formula, symmetry, system, method, remark, result, lab value
tetragonal Eu4LaO5, "I4/mmm, No. 139", -, r²SCAN, the magnetic order is undecided, maximum local magnetic moment 6.65 μB; μ_0M_s 0.00 T; abs((N_↑ − N_↓)/(N_↑ + N_↓)) at EF 0.00 %; energy advantage of parallel spin alignment over the best alternative arrangement -1 meV per magnetic atom, -
Zr2Co12P7, P-6, -, r²SCAN, -, maximum local magnetic moment 1.26 μB; μ_0M_s 0.36 T; abs((N_↑ − N_↓)/(N_↑ + N_↓)) at EF 32 %; energy advantage of parallel spin alignment over the best alternative arrangement 29 meV per magnetic atom, -
cubic AlCrCo2(210) surface, "Fm-3m, No. 225", -, r²SCAN, -, surface energy per unit area 2.7 J m⁻², -
rock-salt SrTe, -, -, G0W0 with spin-orbit coupling, -, calculated Eg 3.1 eV, smallest direct gap = 3.6 eV (optical spectroscopy)
tetragonal Ir4Co, "I4/m, No. 87", -, r²SCAN, the magnetic order is undecided, maximum local magnetic moment 1.97 μB; μ_0M_s 0.00 T; abs((N_↑ − N_↓)/(N_↑ + N_↓)) at EF 0.00 %; energy advantage of parallel spin alignment over the best alternative arrangement -3 meV per magnetic atom, -
tetragonal ZnNi7P2, "I4/mmm, No. 139", -, r²SCAN, -, G-modulus 83 GPa; elastic modulus (E) 218 GPa, -
monoclinic In31PSe32S16, "Cm, No. 8", -, HSEsol, -, formation energy -0.6 eV per atom, -
Y3Fe5O12, Ia-3d, -, r²SCAN, -, volume 12 Å3/atom, volume = 11.85 Å³/atom (diffraction)
orthorhombic Zn2SrO3, "Immm, No. 71", -, r²SCAN, -, volume 12 Å3/atom, -
YAg2, I4/mmm, (103) surface, r²SCAN, -, work function φ 3.7 eV, -
orthorhombic Ni3La2, "Cmce, No. 64", -, r²SCAN, -, mass density 7.96 g/cm³; energy above the convex hull of competing phases 3 meV/atom; cohesive energy per atom 4.62 eV per atom; D(EF) 0.84 per eV per atom, -
BaMg4Si3, P4/mmm, -, GGA-PBEsol, -, mass density 2.96 g/cm³; energy above the convex hull of competing phases -9 meV/atom; D(EF) 0.21 per eV per atom, -